Formula & Symmetry & Case & Functional & Mean atomic volume [Å³ per atom] & measured \\
\hline
In3Al2AsSb4 & R3m & at 0.5 GPa & AM05 & 31 & - \\
BaPbSn2F8 & Imm2 & - & HSE06 & 19 & - \\
tin (Sn) & Cmcm, no. 63 & - & PET-OMat-S (machine-learned potential) & 40 & Sn (I41/amd): volume 27.06 Å³/atom (298 K, diffraction) \\
AuCoPdSn$_{2}$ & P3m1, no. 156 & - & MS1 & 18 & - \\
ZrMoW4 & F-43m & - & r2SCAN & 18 & - \\
VWZr$_{2}$ & R$\bar{3}$m, no. 166 & - & MACE-MPA-0 (machine-learned potential) & 19 & - \\
2H-silver & - & - & GFN1-xTB (tight binding) & 19 & volume 17.81 Å³/atom (diffraction) \\
Al$_{2}$NP & Pmn2$_{1}$, no. 31 & +1.5% equibiaxial strain in (001) & r2SCAN & 15 & - \\
AuNiS2 & R-3m & - & SevenNet-l3i5 (machine-learned potential) & 18 & - \\
HfTaN & P4/nmm & - & PBEsol & 14 & - \\
F$_{6}$FrOs & R$\bar{3}$m, no. 166 & - & r2SCAN & 20 & - \\
Ba$_{4}$HIN$_{2}$ & R$\bar{3}$m, no. 166 & - & PBE0+SOC & 28 & - \\
TiPd5 & Cmmm & - & HSE06 & 15 & - \\
AuO$_{2}$Sc & P6$_{3}$/mmc, no. 194 & - & N12 & 14 & - \\
Hf$_{2}$S$_{3}$Se$_{3}$Ti & R3, no. 146 & - & vdW-DF3-opt2 & 22 & - \\
Sr4BiAs & Cmcm & - & LDA & 33 & - \\
LaPRh & I4$_{1}$md, no. 109 & - & r2SCAN & 21 & - \\
Pt$_{2}$ZnZr & Fm$\bar{3}$m, no. 225 & - & HSEsol & 16 & - \\
ordered Ba$_{0.25}$Sr$_{0.75}$NiSi & I4mm, no. 107 & at 2 GPa & r2SCAN & 23 & - \\
SbYZr & P4/nmm, no. 129 & - & r2SCAN & 26 & - \\
Mo$_{3}$Pt$_{2}$Rh & P4/mmm, no. 123 & - & PBEsol & 15 & - \\
L12 TiPt3 & Pm-3m & - & PBEsol & 15 & volume 14.80 Å³/atom (diffraction) \\
ordered Hf$_{0.5}$Zr$_{0.5}$Ta$_{0.5}$Nb$_{2.5}$S$_{6}$ & P1, no. 1 & - & TM & 21 & - \\
Ca6SnO8 & Fm-3m & at 4.5 GPa & LDA & 13 & - \\